First-principles data

* LaNi$_5$P$_3$ (Cmcm, No. 63): r2SCAN meta-GGA volume 13.4 Å³/atom; vs measured: volume = 13.62 Å³/atom (diffraction)
* Ti$_5$Sb$_3$N (P6$_3$/mcm, No. 193): r2SCAN meta-GGA volume 16.7 Å³/atom
* Sr$_2$PdAuSb$_2$ (P-6m2, No. 187): r²SCAN+rVV10 volume 27.4 Å³/atom
* AlAsS$_3$ (C2/m, No. 12): r²SCAN+rVV10 volume 21.7 Å³/atom
* Sc$_5$Pd$_4$Sn (P4/mmm, No. 123): r2SCAN meta-GGA volume 18.8 Å³/atom
* ScInO$_3$ (P6$_3$/mmc, No. 194): r2SCAN meta-GGA volume 12.8 Å³/atom
* ZrNb$_2$Al$_4$ (I4/mmm, No. 139): r2SCAN meta-GGA volume 17.6 Å³/atom
* Ag$_5$Ni$_2$F$_{12}$ (C2/m, No. 12): r²SCAN+U volume 13.8 Å³/atom